Calculated properties

When Co2N (Pnnm) is measured, the volume is 9.52 Å³/atom (diffraction). Calculations on orthorhombic Co2N (Pnnm) with r2SCAN meta-GGA yield a volume of 9.2 Å³/atom.
With r2SCAN meta-GGA, we obtain for the (10-13) surface of MgAu2Ga (P63/mmc) a surface energy of 1.00 J/m2.
As measured, ZnGeAs2 (I-42d) has a formation enthalpy of -73.2 kJ/mol. Calculations on chalcopyrite ZnGeAs2 (I-42d) with r2SCAN meta-GGA yield a formation energy of -0.23 eV/atom.
When BaAl2O(BO3)2 (R32) is measured, the optical gap is 6.19 eV. Calculations on rhombohedral BaAl2O(BO3)2 (R32) with HSE06 hybrid DFT yield a computed least direct gap of 6.45 eV.
With r2SCAN+rVV10, we obtain for Sc2ZnS (Cmcm) a magnetic moment of 0.00 μB/atom.
Calculations on orthorhombic Zr6ZnIn5 (Cmmm) with r2SCAN meta-GGA yield a formation energy of -0.40 eV/atom.
With r2SCAN meta-GGA, we obtain for the (10-10) surface of PdCu6 (R-3m) a work function of 4.67 eV.
With r2SCAN+rVV10, we obtain for orthorhombic Hf5Sb3 (Pnma) an elongation of the equilibrium shape of 1.07, a flatness of the equilibrium shape of 1.08, a share of the equilibrium shape on its main form of face of 30 %, a mean surface energy of the equilibrium shape of 1.445 J/m², a formation energy of a 5 nm particle of -0.318 eV per atom and a sphericity of the equilibrium shape of 0.95.
With r2SCAN meta-GGA, we obtain for tetragonal YZr2N3 (I4/mmm) a magnetic moment of 0.00 μB/atom.
With r2SCAN meta-GGA, we obtain for a (0 0 1)-oriented surface of triclinic Y17Bi6ScO36 (P1) a surface energy of 0.93 J/m2.
With r2SCAN meta-GGA, we obtain for ZnO (remark: no self-trapped carrier was found) a hole self-trapping energy of 0.00 eV.
With r2SCAN meta-GGA, we obtain for monoclinic NaLaPdO3 (C2/m) a computed band gap of 0.74 eV.
Measurements on CoAs2 (P21/c) find a band gap of 0.35 eV (thermal gap, approximate). Calculations on monoclinic CoAs2 (P2_1/c) with HSE06 hybrid DFT yield a computed least direct gap of 0.40 eV.
Calculations on monoclinic LaWO4 (P2/c) with r2SCAN+U yield a magnetic moment of 0.00 μB/atom.
With r2SCAN meta-GGA, we obtain for rhombohedral PrAuGa2 (R-3m) a density of 9.75 g/cm³, an energy above competing phases of 139 meV/atom and a states at Fermi level of 0.52 per eV per atom.
With r2SCAN meta-GGA, we obtain for a (10-10)-oriented surface of trigonal Ca2RhZn6 (P-3m1) a surface energy of 0.79 J/m2.
Calculations on a (-1 1 1)-oriented surface of triclinic Zr13Zn2 (P-1) with r2SCAN meta-GGA yield a work function of 3.78 eV.
Calculations on monoclinic LiC6O5N2H5 (P2_1/m) with G0W0 from r2SCAN yield a computed band gap by G0W0 of 5.49 eV.
With r2SCAN meta-GGA, we obtain for a (1 3 0)-oriented surface of orthorhombic CeIrZn2 (Cmcm) a surface energy of 1.36 J/m2.
Calculations on ilmenite-type LiTaO3 (R-3) with derived from HSE06, and from the study of self-trapping (r2SCAN, with the carrier's self-interaction removed), with any spin-orbit correction yield a computed band gap, with any spin-orbit shift, less the depth of the self-trapped electron's level of 3.82 eV.
With r2SCAN meta-GGA, we obtain for monoclinic Sr2W2N5 (C2/m) a formation energy of -0.92 eV/atom.
Calculations on a (1 1 0)-oriented surface of L21 Cu2HfAl with RPBE yield an adsorption energy of CO by RPBE of -1.952 eV.
Experimentally, BiAsO4 (phase not stated) has a density of 7.14 g/cm³. Calculations on monoclinic BiAsO4 (C2/c) with r2SCAN meta-GGA yield a density of 6.97 g/cm³ and a cohesive energy of 3.70 eV/atom.
With r2SCAN meta-GGA, we obtain for cubic Sm3InN (Pm-3m) (remark: 4f moments left out) a magnetic moment of 0.00 μB/atom.
With the study of a defect in HSE06 (on r2SCAN's structures), we obtain for Ca on Na's site in α-NaVO3 (C2/c) a defect's deepest level by HSE06, from the nearer band edge of 1.20 eV and a dopant donor level below the conduction-band bottom, by HSE06 of 1.20 eV.
Calculations on tetragonal CaZrV2O8 (I-4) with r2SCAN meta-GGA yield a density of 4.46 g/cm³, an energy above competing phases of 19 meV/atom and a cohesive energy of 6.37 eV/atom.
With r2SCAN meta-GGA, we obtain for a (11-20)-oriented surface of rhombohedral Fe6Ga (R-3m) a surface energy of 2.25 J/m2.
With r2SCAN meta-GGA, we obtain for MoSi2-type Ti2Pd (I4/mmm) a formation energy of -0.45 eV/atom.
With r2SCAN+rVV10, we obtain for orthorhombic La6ZnSb15 (Imm2) a volume of 29.9 Å³/atom.
With r2SCAN+rVV10, we obtain for orthorhombic Mn5GeSi2 (Amm2) a largest atomic moment of 3.30 μB, a magnetisation of 1.61 T, a size of the spin polarisation at Fermi level of 6 % and a lead of parallel spins over the best other order of 34 meV per magnetic atom.
With r2SCAN meta-GGA, we obtain for the (103) surface of Nb14S5 (Pnma) a work function of 3.77 eV.
Calculations on a (2 1 1)-oriented surface of orthorhombic TaV3C2 (Imma) with r2SCAN meta-GGA yield a surface energy of 2.80 J/m2.